DFT results

Formula	Symmetry	System	measured	Method	Remark	V/N [Å^3/atom]
trigonal InN2P	P3m1	-	-	SevenNet-l3i5 (machine-learned potential)	doubtful: it relaxed to a cell whose proportions differ from the given one's by over 8%	14.4
Pb3STe2	I4/mmm	I4/mmm order	-	DFT (PBEsol)	-	31.0
SnSiO4	C2/c	-	-	DFT (PBEsol)	-	18.0
α-quartz silicon(IV) oxide	P3_221	-2% biaxial strain in the (0001) plane	unstrained SiO2 (P3221): volume 12.56 Å³/atom (298 K, diffraction)	revPBE	-	12.9
trigonal InO3Sc	P3m1	-	-	WC	-	11.6
Pt2Ge	P63/mmc	at 3 GPa	-	DFT (PBEsol)	-	15.0
orthorhombic AgF4Fe	Cmmm	-1% uniaxial strain along [100]	-	DFT (PBEsol)	-	14.0
orthorhombic AlIn3N6Sc2	Amm2	-	-	DFT (r2SCAN)	-	11.7
hexagonal CuIO3	P6_3	-	-	DFT (PBEsol)	-	14.0
MoP	P-6m2	-	volume 14.35 Å³/atom (diffraction)	SevenNet-0 (machine-learned potential)	-	14.6
Ge2SSe	R-3m	-	-	DFT (LDA)	-	19.7
trigonal Al4As2PSb	P3m1	-	-	DFT (PBE)	-	24.4
BaSrHf2O6	P4/mmm	-	-	DFT (PBE)	-	14.6
tetragonal Gd4HfSb9	P4/n	-	-	PBE+U	-	28.5
rhombohedral BiSSbTe2	R3m	+2% biaxial strain in the (0001) plane	-	DFT (LDA)	-	29.1
orthorhombic Co9NbTi2	Cmmm	+1.2% uniaxial strain along [100]	-	PET-MAD-S 1.6 (machine-learned potential)	-	11.4
cubic SSeZn2	F-43m	-	-	PBEsol+D3(BJ)	-	20.8
paraelectric lithium metatantalate	-	at 12 GPa	LiTaO3 (R3c) at ambient pressure: volume 10.57 Å³/atom (293 K, diffraction)	DFT (r2SCAN)	-	10.0
monoclinic CdS2Zn	Pm	-0.75% biaxial strain in the (001) plane	-	DFT (PBEsol)	-	21.7
Mg6S4TeSe	P3	-1.2% biaxial strain in the (0001) plane	-	DFT (PBEsol)	-	24.4
rock-salt CaSe	Fm-3m	-	-	DFT (LDA)	-	24.4
Ba2ScTaO6	P4/mmm	P4/mmm order with 33% unlike pairs	-	MACE-MPA-0+D3(BJ) (machine-learned potential)	-	14.2
monoclinic Fe7Ni	C2/m	+2% biaxial strain in the (001) plane	-	EAM (force field)	-	11.8
hexagonal MoSe4W	P-6m2	-	-	optB88-vdW	-	21.3
hexagonal BaIr6ScSi4	P6/mmm	-	-	DFT (PBEsol)	-	16.4
ω-Ta	P6/mmm	-	Ta (P-421m): volume 18.44 Å³/atom (295 K, diffraction)	DFT (PBEsol)	-	18.0
orthorhombic Eu5Sb2Si2	Cmce	-	-	PBE+U	-	32.4
tetragonal Ba2O6PbSn	P4/mmm	+0.75% uniaxial strain along [100]	-	DFT (PBEsol)	-	15.0
ZrTaTi2Ge2Si6	C2	-	-	PET-OMat-S (machine-learned potential)	-	15.4
trigonal Au3Bi3In2Sn	P3m1	+1% biaxial strain in the (0001) plane	-	PET-OMAD-S (machine-learned potential)	-	26.3
cubic CuNi2Sn	Fm-3m	-	volume 13.05 Å³/atom (diffraction)	optB88-vdW	-	13.6
orthorhombic F4MnNa	Cmmm	-	F4MnNa (P21/c): volume 12.81 Å³/atom (diffraction)	DFT (PBEsol)	-	12.8